| Formula | Space group | System | Functional | Remark | Result | measured |
|---|---|---|---|---|---|---|
| Tl₅Sb₄Bi | Cm | - | hybrid DFT (HSE06) | doubtful: the step to a band edge, which was taken from another method's bands, may not hold here | calculated band-gap energy 0.00 eV | - |
| ordered MoSe₀.₅Te₁.₅ | P3m1 | - | rev-vdW-DF2 | - | volume per atom 24.0 Å³/atom | - |
| ordered Si₀.₅Ge₀.₅ | Pmm2 | +2.4% biaxial strain in the (001) plane | PET-OMat-S (machine-learned potential) | - | wavenumber of the lowest-lying optical phonon at the Brillouin zone centre (negative if imaginary) 97.86 cm-1 | - |
| Na2LiSbO4 | P-6m2 | -1% biaxial strain in the (0001) plane | MACE-MPA-0 (machine-learned potential) | - | volume per atom 13.2 Å³/atom | - |
| BaSrRu2O6 | Amm2 | - | SevenNet-l3i5 (machine-learned potential) | without LO-TO splitting | top zone-centre optical mode 549 cm-1 | - |
| AgCuSc₂S₄ | I4̄ | - | MACE-MPA-0 (machine-learned potential) | - | volume per atom 23.0 Å³/atom | - |
| Sc₂YN₃ | P3̄m1 | - | DFT (PBEsol) | without LO-TO splitting | top zone-centre optical mode 615 cm-1 | - |
| ScTaNb₂Mn₂ | Imm2 | - | revPBE | - | volume per atom 16.7 Å³/atom | - |
| tetragonal CsO2 | I4/mmm | -1.2% biaxial strain in the (001) plane | DFT (r2SCAN) | - | density of electronic states g(E) within roughly 0.2 eV on either side of the Fermi level 2.183 states/eV per atom; mean Fermi velocity ⟨vF⟩ 0.909 10⁵ m/s; strain energy per atom 1.755 meV atom⁻¹; average in-plane stress (σxx + σyy)/2 (tensile > 0) -0.772 GPa | - |
| ordered InTe₀.₅Se₀.₅ | - | free-standing 2D crystal | DFT (PBEsol) | doubtful | electron affinity χ 4.14 eV | - |
| YTiGe | P4/nmm | - | DFT (PBEsol) | - | density of electronic states g(E) within roughly 0.2 eV on either side of the Fermi level 1.062 states/eV per atom | - |
| ordered Sn₀.₁Si₀.₄Ge₀.₅ | R3m | -1% biaxial strain in the (0001) plane | MACE-MPA-0 (machine-learned potential) | - | strain energy per atom 1.994 meV atom⁻¹; average in-plane stress (σxx + σyy)/2 (tensile > 0) -1.401 GPa | - |
| PbSn3O4 | Cm | - | rev-vdW-DF2 | - | lattice parameter a 5.116 Å; lattice parameter b 4.715 Å; lattice parameter c 12.06 Å; density ρ 7.167 g/cm^3; mean nearest-neighbor separation 2.169 Å; conventional unit cell angle β 91.27 ° | - |
| TeMoO6 | - | sheet | DFT (PBE) | doubtful | ionisation energy 7.94 eV | - |
| BaAlSi | P-6m2 | - | r²SCAN+D3(BJ) | - | volume per atom 27.6 Å³/atom | - |
| NbWIr₆ | P6̄m2 | +1% uniaxial strain along [0001] | CHGNet 0.3.0 (machine-learned potential) | - | strain energy per atom 0.682 meV atom⁻¹; tension-positive uniaxial stress 1.497 GPa | - |
| SnSiO4 | Cc | - | HSE06@PBE | - | calculated minimum direct energy gap 5.100 eV | - |
| rubidium ozonide (RbO₃) | I4/mcm | - | SevenNet-l3i5 (machine-learned potential) | - | ΔEf -0.64 eV atom⁻¹ | - |
| lead iron tantalate (Pb₂FeTaO₆) | Pmm2 | +2% biaxial strain in the (010) plane, other dimensions held | DFT (PBE) | not the ground state | mean nearest-neighbor separation 2.043 Å; minimum first-shell distance around Pb 2.437 Å; maximum first-shell bond length around lead 2.804 Å | - |
| Ti₂ZrTa₂Si₅ | R3m | - | PBE+SOC | - | density of electronic states g(E) within roughly 0.2 eV on either side of the Fermi level 0.580 states/eV per atom | - |
| rock-salt ZrN | Fm-3m | - | DFT-LDA | - | elastic tensor component C44 130.5 GPa; VRH Poisson's ratio 0.249; polycrystalline longitudinal elastic wave velocity vl 8.229 km s⁻¹; transverse acoustic velocity vT in polycrystalline form 4.758 km s⁻¹; Debye temperature from elastic wave velocities 697.2 K | C44 = 138 GPa (rock salt), Poisson's ratio = 0.22 (sound velocity), Debye temperature = 515 K (B1, calorimetric, computed per mole of metal atoms, not per mole of all atoms, low-temperature specific heat) |
| GaAlSb2 | P3m1 | - | DFT (r2SCAN) | - | density ρ 4.837 g/cm^3; mean nearest-neighbor separation 2.664 Å; lattice parameter a 4.340 Å; lattice parameter c 21.48 Å; avg. NN distance at the Sb site (4 neighbors) 2.667 Å | - |
| β-cobalt | - | - | DFT-LDA | - | net magnetic moment μ 1.55 Bohr magnetons per atom | saturation moment per atom = 1.7 μB (fcc, bulk phase value) |
| ordered Sr₀.₅Ca₀.₅RuO₃ | P4/mmm | - | MACE-MPA-0 (machine-learned potential) | - | shear modulus (VRH average) 48.41 GPa; Young's modulus (Voigt–Reuss–Hill average) 132.8 GPa; elastic tensor component C11 229.0 GPa; elastic tensor component C12 146.0 GPa; elastic tensor component C13 138.8 GPa; elastic tensor component C33 241.5 GPa | - |
| ordered Hf₀.₅Zr₀.₅TaTe₄ | P2/m | - | r²SCAN+D3(BJ) | - | minimum first-shell distance around Hf 2.853 Å; maximum first-shell bond length around hafnium 2.854 Å | - |
| arsenic monosulfide (AsS) | P6₃/mmc | - | r²SCAN+D3(BJ) | - | density of electronic states g(E) within roughly 0.2 eV on either side of the Fermi level 0.434 states/eV per atom; mean Fermi velocity ⟨vF⟩ 9.415 10⁵ m/s; ΔE relative to P21/c 516.3 meV atom⁻¹ | - |
| Nd₂Co₇C₃ | P6/mmm | - | DFT (PBE) | - | ΔEf -0.03 eV atom⁻¹ | - |
| Ga2Al2SiO8 | Cm | - | mBJ | - | mh* (harmonic average over directions) 4.195 m_e | - |
| WRu3O8 | P2/m | +3% biaxial strain in the (001) plane | DFT (r2SCAN) | - | lattice parameter a 4.721 Å; lattice parameter b 3.146 Å; lattice parameter c 8.794 Å; density ρ 7.819 g/cm^3; mean nearest-neighbor separation 1.939 Å; minimum first-shell distance around O 1.903 Å | - |
| CuAu-I ordered InGaAs2 | P-4m2 | +1.6% biaxial strain in the (001) plane, other dimensions held | hybrid DFT (HSE06) | - | calculated band-gap energy 0.48 eV | Ga0.5In0.5As (alloy): band gap = 0.8 eV (polycrystal, 100 K, direct, n = 5e16 to 2.5e18 cm-3, photoconductivity) |
| PbAl₂TiO₆ | P4/mmm | - | DFT (PBEsol) | - | volume per atom 10.0 Å³/atom | - |
| tetragonal zirconium dihydride | - | at 4 GPa | PW91 | - | volume per atom 9.0 Å³/atom | ZrH2 (I4/mmm) at ambient pressure: volume = 9.13 Å³/atom (diffraction) |